Computed values

## NbReS4 (space group P-6m2)
PBE+D3(BJ) results
volumetric mass density: 6.340 g/cc
average nearest-neighbour interatomic distance: 2.424 Å
lattice parameter a: 3.260 Å
unit-cell parameter c: 11.59 Å
average Nb-site bond length (6 nearest neighbors): 2.455 Å

## CoPd3Si4 (space group #6)
GGA-PBEsol results
volumetric mass density: 7.425 g/cc
average nearest-neighbour interatomic distance: 2.353 Å
lattice parameter a: 5.469 Å
lattice constant b: 3.342 Å
unit-cell parameter c: 6.003 Å
angle between the a and c axes of the conventional cell: 90.32 deg

## zinc metasilicate (space group #12)
PBE+D3(BJ) results
volumetric mass density: 4.429 g/cc
average nearest-neighbour interatomic distance: 1.710 Å
lattice parameter a: 13.20 Å
lattice constant b: 2.899 Å
unit-cell parameter c: 5.612 Å
angle between the a and c axes of the conventional cell: 98.88 deg
lab value: ZnSiO3 (amorphous): density = 3.86 g/cm³ (glass)

## LuTiAl2O6 (space group #123)
GGA-PBE results
volumetric mass density: 6.384 g/cc
average nearest-neighbour interatomic distance: 1.974 Å
lattice parameter a: 5.158 Å
unit-cell parameter c: 3.645 Å
average Ti-site bond length (12 nearest neighbors): 2.575 Å

## W2Nb3 (space group #69)
r²SCAN results
volumetric mass density: 12.60 g/cc
average nearest-neighbour interatomic distance: 2.755 Å
lattice parameter a: 3.224 Å
lattice constant b: 4.563 Å
unit-cell parameter c: 23.17 Å
average Nb-site bond length (8 nearest neighbors): 2.834 Å

## Hf3Si3N8 (space group #146)
GGA-PBEsol results
volumetric mass density: 7.518 g/cc
average nearest-neighbour interatomic distance: 1.805 Å
lattice parameter a: 9.154 Å
unit-cell parameter c: 6.682 Å
average Hf-site bond length (4 nearest neighbors): 2.088 Å

## CuSnTeSe (space group R3m)
GGA-PBE results
volumetric mass density: 6.851 g/cc
average nearest-neighbour interatomic distance: 2.780 Å
lattice parameter a: 4.067 Å
unit-cell parameter c: 19.73 Å
average Cu-site bond length (6 nearest neighbors): 2.742 Å

## Hf3VC2N2 (space group #156)
GGA-PBEsol results
volumetric mass density: 11.65 g/cc
average nearest-neighbour interatomic distance: 2.235 Å
lattice parameter a: 3.055 Å
unit-cell parameter c: 11.25 Å
average Hf-site bond length (6 nearest neighbors): 2.289 Å

## cadmium indium selenide (space group #40)
GGA-PBE results
volumetric mass density: 5.112 g/cc
average nearest-neighbour interatomic distance: 2.624 Å
lattice parameter a: 8.492 Å
lattice constant b: 8.484 Å
unit-cell parameter c: 11.87 Å
lab value: CdIn2Se4 (P-42m): density = 5.54 g/cm³ (direct experimental density, not x-ray)

## TiMoC (space group #156)
GGA-PBE results
volumetric mass density: 6.824 g/cc
average nearest-neighbour interatomic distance: 2.119 Å
lattice parameter a: 3.014 Å
unit-cell parameter c: 4.820 Å
average Mo-site bond length (3 nearest neighbors): 2.125 Å

## ordered Mg0.5Hg0.5S5 (space group #12)
PBE+D3(BJ) results
volumetric mass density: 3.434 g/cc
average nearest-neighbour interatomic distance: 2.155 Å
lattice parameter a: 8.919 Å
lattice constant b: 7.986 Å
unit-cell parameter c: 7.794 Å
angle between the a and c axes of the conventional cell: 108.1 deg

## HfNbTi2O8 (space group #12)
GGA-PBEsol results
volumetric mass density: 6.114 g/cc
average nearest-neighbour interatomic distance: 1.990 Å
lattice parameter a: 9.404 Å
lattice constant b: 6.103 Å
unit-cell parameter c: 4.686 Å
angle between the a and c axes of the conventional cell: 90.27 deg

## ordered In0.5Al0.5Sb (space group #160)
GGA-PBE results
volumetric mass density: 4.815 g/cc
average nearest-neighbour interatomic distance: 2.740 Å
lattice parameter a: 4.544 Å
unit-cell parameter c: 22.29 Å
average Al-site bond length (4 nearest neighbors): 2.736 Å

## ordered SnS1.5Se0.5 (space group #187)
PBE+D3(BJ) results
volumetric mass density: 5.126 g/cc
average nearest-neighbour interatomic distance: 2.675 Å
lattice parameter a: 3.655 Å
unit-cell parameter c: 23.10 Å
average Sn-site bond length (6 nearest neighbors): 2.677 Å

## NbTi3Si2Ge2 (space group #47)
GGA-PBE results
volumetric mass density: 5.767 g/cc
average nearest-neighbour interatomic distance: 2.618 Å
lattice parameter a: 3.650 Å
lattice constant b: 4.573 Å
unit-cell parameter c: 7.553 Å
average Nb-site bond length (12 nearest neighbors): 2.850 Å

## WMoO6 (space group P4/mmm), P4/mmm order with 67% unlike pairs
r²SCAN results
volumetric mass density: 5.683 g/cc
average nearest-neighbour interatomic distance: 1.898 Å

## AgCo2Al3 (space group P2/m)
r²SCAN results
volumetric mass density: 6.484 g/cc
average nearest-neighbour interatomic distance: 2.454 Å
lattice parameter a: 4.271 Å
lattice constant b: 2.835 Å
unit-cell parameter c: 6.513 Å
angle between the a and c axes of the conventional cell: 95.02 deg

## ordered MnZr0.5Ti0.5O3 (space group #146)
GGA-PBEsol results
volumetric mass density: 5.159 g/cc
average nearest-neighbour interatomic distance: 1.985 Å
lattice parameter a: 5.225 Å
unit-cell parameter c: 14.09 Å
average Ti-site bond length (6 nearest neighbors): 1.992 Å

## HfSiO4 (space group C2221)
GGA-PBE results
volumetric mass density: 3.498 g/cc
average nearest-neighbour interatomic distance: 1.731 Å
lattice parameter a: 11.28 Å
lattice constant b: 11.36 Å
unit-cell parameter c: 8.023 Å
average Hf-site bond length (4 nearest neighbors): 1.941 Å
lab value: HfSiO4 (hafnon, I41/amd): density = 6.97 g/cm³ (calculated from X-ray cell, synthetic)

## SbBP2 (space group P3m1)
GGA-PBEsol results
volumetric mass density: 4.679 g/cc
average nearest-neighbour interatomic distance: 2.150 Å
lattice parameter a: 3.298 Å
unit-cell parameter c: 7.329 Å
average Sb-site bond length (4 nearest neighbors): 2.725 Å

## ordered In0.5Ga0.5As (space group #166)
r²SCAN results
volumetric mass density: 6.642 g/cc
average nearest-neighbour interatomic distance: 2.717 Å
lattice parameter a: 3.894 Å
unit-cell parameter c: 19.09 Å
average As-site bond length (6 nearest neighbors): 2.757 Å

## Ni3Sn (space group #59)
GGA-PBE results
volumetric mass density: 9.404 g/cc
average nearest-neighbour interatomic distance: 2.564 Å
lattice parameter a: 4.275 Å
lattice constant b: 5.344 Å
unit-cell parameter c: 4.556 Å
average Ni-site bond length (12 nearest neighbors): 2.638 Å

## P3-sodium cobalt oxide
GGA-PBEsol results
volumetric mass density: 5.028 g/cc
average nearest-neighbour interatomic distance: 2.019 Å
lattice parameter a: 2.873 Å
unit-cell parameter c: 15.79 Å
shortest Co nearest-neighbor distance: 1.921 Å

## potassium bismuth disulfide (space group #166)
GGA-PBE results
volumetric mass density: 4.650 g/cc
average nearest-neighbour interatomic distance: 2.959 Å
lattice parameter a: 4.157 Å
unit-cell parameter c: 22.35 Å
average Bi-site bond length (6 nearest neighbors): 2.871 Å
lab value: a = 4.13, c = 22.095 Å (293 K, synchrotron powder diffraction)

## SnHgS2 (space group #6)
rVV10 results
volumetric mass density: 6.739 g/cc
average nearest-neighbour interatomic distance: 2.826 Å
lattice parameter a: 4.059 Å
lattice constant b: 4.064 Å
unit-cell parameter c: 5.728 Å
angle between the a and c axes of the conventional cell: 90.00 deg

## Sr2ZrTiO6 (space group P4/mmm)
GGA-PBEsol results
volumetric mass density: 5.228 g/cc
average nearest-neighbour interatomic distance: 2.134 Å
lattice parameter a: 4.036 Å
unit-cell parameter c: 8.002 Å
average Zr-site bond length (6 nearest neighbors): 2.043 Å

## zinc-blende AlAs (space group F-43m), +2.4% uniaxial strain along [001]
GGA-PBE results
volumetric mass density: 3.562 g/cc
average nearest-neighbour interatomic distance: 2.490 Å
minimum first-shell distance around As: 2.490 Å
longest As–neighbour distance in the first coordination sphere: 2.490 Å
⟨ε⊥⟩: -0.739 %
lab value: unstrained AlAs (F-43m): density = 3.79 g/cm³ (298 K)

## Hg5STe4 (space group I4/mmm)
GGA-PBE results
volumetric mass density: 9.197 g/cc
average nearest-neighbour interatomic distance: 2.894 Å
lattice parameter a: 4.279 Å
unit-cell parameter c: 30.48 Å
average Hg-site bond length (6 nearest neighbors): 3.035 Å

## PbTi2ZrO6 (space group #123)
GGA-PBE results
volumetric mass density: 6.813 g/cc
average nearest-neighbour interatomic distance: 2.085 Å
lattice parameter a: 3.904 Å
unit-cell parameter c: 7.836 Å
average Zr-site bond length (12 nearest neighbors): 2.606 Å

## Cd3Pb3S5Se (space group #156)
r²SCAN results
volumetric mass density: 5.483 g/cc
average nearest-neighbour interatomic distance: 2.663 Å
lattice parameter a: 4.210 Å
unit-cell parameter c: 23.64 Å
average Pb-site bond length (4 nearest neighbors): 2.888 Å

## CuSn5O6 (space group #99)
PBE+D3(BJ) results
volumetric mass density: 6.229 g/cc
average nearest-neighbour interatomic distance: 2.169 Å
lattice parameter a: 3.840 Å
unit-cell parameter c: 13.62 Å
average Cu-site bond length (4 nearest neighbors): 1.953 Å

## RhCoAl2 (space group #123)
GGA-PBEsol results
volumetric mass density: 7.330 g/cc
average nearest-neighbour interatomic distance: 2.492 Å
lattice parameter a: 2.909 Å
unit-cell parameter c: 5.779 Å
average Co-site bond length (8 nearest neighbors): 2.470 Å